First-principles data

Ba2TeSe2 [I4/mmm] by LDA -> volume 32.4 Å³/atom
inverse Heusler Fe2CoSi [F-43m], +1% biaxial strain in the (001) plane by r²SCAN -> density of states within about 0.2 eV of the Fermi level 0.530 states/eV per atom, mean Fermi velocity 3.897 10⁵ m/s, spin polarisation near the Fermi level -11.74 %, largest spin moment on one atom 2.830 μB, orbital moment of the most magnetic element 0.026 μB, energy relative to the unstrained cell 1.825 meV/atom
YPtSn [F-43m] by MACE-MPA-0 (machine-learned potential) -> formation energy -1.04 eV/atom
Co2NiSiO4 [Fmm2] by OFR2 -> net magnetic moment 0.75 μB/atom
CaAgBi [P4/nmm] by PET-OMat-S (machine-learned potential) -> lowest optical phonon at the zone centre (negative if imaginary) 38.98 cm⁻¹
B7AlAs2Sb6 [Pm] by PET-MAD-S 1.6 (machine-learned potential) -> shear modulus (Hill average) 72.88 GPa, Young's modulus (Hill average) 174.8 GPa, Poisson's ratio (Hill average) 0.199, Vickers hardness (empirical estimate) 11.01 GPa, longitudinal speed of sound in a polycrystal 5.872 km/s, transverse speed of sound in a polycrystal 3.598 km/s
HfZr2Ni4As4 [Pm] by SevenNet-l3i5 (machine-learned potential) -> bulk modulus 129 GPa
C10H10Fe [P21/c], at 1 GPa by r²SCAN+D3(BJ) -> longest distance from Fe to its first shell of neighbours 2.034 Å, change in volume -6.751 %
In2Si2O7 [C2/m], -0.8% uniaxial strain along [001] by HSE06 -> volume 12.0 Å³/atom; vs experiment: unstrained In2Si2O7 (C2/m): volume 11.89 Å³/atom (300 K, diffraction)
Pb2SeTe [Fd-3m] by HSE06 -> energy relative to the P4/mmm order -27.18 meV/atom
Ti8C2N3 [C2/m], at 6 GPa by v2-sregTM -> density of states within about 0.4 eV of the Fermi level 0.501 states/eV per atom
CuSnGeO5 [C2/c], lattice fixed to that of CdSnGeO5 by vdW-DF-cx -> largest spin moment on one atom 0.559 μB
Gd2MoO2 [I4/mmm], +2% uniaxial strain along [001], other dimensions held by GGA-PBEsol -> density of states within about 0.2 eV of the Fermi level 0.771 states/eV per atom, spin polarisation near the Fermi level -76.91 %, largest spin moment on one atom 6.799 μB, energy relative to the unstrained cell 1.805 meV/atom, uniaxial stress, positive in tension 1.594 GPa
Hf3TiS8, freestanding sheet, lattice fixed to that of Hf3TiSe8 by r²SCAN -> electron affinity 5.67 eV
NbMo2Pt2Si6 [Cm] by HSE06 -> formation energy -0.40 eV/atom
HgGe2O5 [P-1] by r²SCAN -> mean electron effective mass 0.25 m_e